Simulation summary

Within HSE06, a sheet of ZrSnS2Se2 is found to have a CBM depth below vacuum of 6.15 eV.
Cu2CdSnO4 (I4mm) (at 5 GPa) was studied in optB88-vdW, where its computed electronic band gap equals 0.00 eV.
Within PBEsol, monoclinic TiV3O8 (C2/m) (+2.25% [100]/[010] shear strain) is found to have a near-Fermi-level density of states (DOS, window half-width ≈ 0.4 eV) of 0.504 states/eV per atom, a DOS spin polarization near EF of 78.83 %, a maximum spin magnetic moment on a single atom of 0.770 μB, an E_strained − E_unstrained of 1.946 meV/atom and a shearing stress of 2.814 GPa.
Within LDA, SiSn (R-3m) (+2% biaxial strain in the (11-20) plane) is found to have an E_strained − E_unstrained of 8.831 meV/atom and an avg. in-plane stress (+ = tension) of 2.609 GPa.
orthorhombic MgZn3O4 (Amm2) was studied in r2SCAN, where its a equals 3.261 Å, its unit-cell edge length b equals 7.802 Å, its c lattice constant equals 7.785 Å, its density ρ equals 4.769 g/cm^3 and its ⟨dNN⟩ equals 1.944 Å.
Within PBE+D3, orthorhombic In3GaPSb2As (Pmm2) is found to have a cell volume per atom of 30.3 A^3/atom.
orthorhombic Zr3V2N5 (Immm) was studied in MACE-MPA-0 (machine-learned potential), where its shear modulus (VRH average) equals 109.0 GPa, its polycrystalline Young's modulus (Hill) equals 281.2 GPa, its ν (Hill average) equals 0.289, its longitudinal sound velocity vl (polycrystalline) equals 7.420 km/s, its transverse acoustic velocity vT in polycrystalline form equals 4.039 km/s and its θD from the mean sound velocity equals 601.9 K.
rhombohedral NiW (R-3m) (at the lattice parameters of NiFe) was studied in PBE, where its magnetization M equals 0.00 Bohr magnetons per atom.
Within GW (G0W0@PBE), cubic perovskite YAlO3 (Pm-3m) (at 10 GPa) is found to have a computed lowest direct band-gap energy E_dir of 5.348 eV.
Within PET-OMat-S (machine-learned potential), orthorhombic ZnMnNiO4 (Imma) is found to have a compression modulus of 155 GPa.
Within PBEsol, orthorhombic CdZnGeO4 (Imma) (biaxial ε∥ = +1.5%, (010) plane) is found to have a cell volume per atom of 11.7 A^3/atom.
Within HSE06, In8PAs7 (Pm) is found to have a computed electronic band gap of 0.27 eV.
tetragonal LaPd2Ge2 (I4/mmm) (+6.75% [100]/[001] shear strain) was studied in r2SCAN, where its near-Fermi-level density of states (DOS, window half-width ≈ 0.2 eV) equals 0.506 states/eV per atom, its E_strained − E_unstrained equals 14.69 meV/atom and its shearing stress equals 3.538 GPa.
Zn3SeTe2 (P-3m1) was studied in PBEsol, where its formation energy from the elements equals -0.23 eV per atom.
hexagonal CuCoP (P-62m) was studied in PBE, where its a equals 6.283 Å, its c lattice constant equals 3.022 Å, its density ρ equals 7.401 g/cm^3 and its ⟨dNN⟩ equals 2.295 Å.
Within PBE, tetragonal YInV2O8 (I-4) is found to have a formation energy from the elements of -2.48 eV per atom.
tetragonal Al4P3As (P-4m2) (biaxial ε∥ = +0.75%, (001) plane) was studied in mBJ (remark: doubtful), where its effective mass of electrons equals 0.35 m0.
Within PET-MAD-S 1.6 (machine-learned potential), cubic Ca3AsBr3 (Pm-3m) is found to have a longitudinal sound velocity vl (polycrystalline) of 4.457 km/s, a transverse acoustic velocity vT in polycrystalline form of 2.678 km/s and a θD from the mean sound velocity of 284.7 K.
orthorhombic AuGaH4 (Cmmm) (at the lattice parameters of AuInH4) was studied in rev-vdW-DF2, where its computed lowest direct band-gap energy E_dir equals 1.230 eV.
Within PET-OMat-S (machine-learned potential), hexagonal Ge3C (P63mc) (remark: without LO-TO splitting) is found to have a highest-frequency Γ mode without LO–TO splitting of 574 cm^-1.
Within PBEsol, tetragonal Cu2CN2 (I4/mmm) (remark: doubtful) is found to have a mean electronic dielectric constant ε∞ of 6.703 and a static refractive index n(0) averaged over directions of 2.589.
PbTiO2Te (I4mm) (at 5 GPa) was studied in PBEsol, where its volume change equals -5.203 %.
Within PBE, hexagonal NbRu2 (P6422) (external pressure of 4.5 GPa) is found to have a cell volume per atom of 15.2 A^3/atom.
Measurements on CuWO4 (triclinic cuproscheelite, P-1) find a = 4.709, b = 5.845, c = 4.884 Å (powder x-ray diffraction, on the paper's own axes). Measurements on unstrained CuWO4 (P-1) find a density of 7.5 g/cm³ (298 K). triclinic cupric tungstate (P-1) (+1% uniaxial strain parallel to [010]) was studied in PBE, where its a equals 4.844 Å, its unit-cell edge length b equals 4.989 Å, its c lattice constant equals 6.025 Å, its density ρ equals 7.243 g/cm^3, its ⟨dNN⟩ equals 1.870 Å and its shortest O nearest-neighbour distance equals 1.794 Å.